Simulation summary

crystal; symmetry; system; observed; method; remark; result
ScN; P6_3/mmc; external pressure of 10 GPa; ScN (Fm-3m) at ambient pressure: volume 10.94 Å³/atom (diffraction); DFT-PBEsol; -; V/N 12 Å³/atom
LaGeSn; I-4m2; -; -; DFT (LDA); -; DOS near E_F (about ±0.2 eV) 0.405 states/eV per atom
NbMo2; P-3m1; -; -; DFT-PBEsol; -; V/N 16 Å³/atom
AgBiPCl; -; sheet, +2% biaxial strain in its plane; -; DFT-PBEsol; -; "E(ε) − E(0) 1.097 meV/atom; average in-plane stress σ_2D (+ tensile, − compressive) 0.570 N/m"
HfSSe; P3m1; -; -; optB88-vdW; -; V/N 24 Å³/atom
Nb2CSb; P6_3/mmc; constrained to the Nb2CAs lattice; -; DFT (r2SCAN); without LO-TO splitting; highest Γ-point phonon frequency 665 1/cm
Ti2CO2; I-4m2; at 3 GPa; -; DFT-PBEsol; -; computed E_g (direct) 0.731 eV
CO2; Fddd; -; CO2 (Pa-3): volume 14.82 Å³/atom (150 K, diffraction); DFT-PBEsol; -; V/N 8 Å³/atom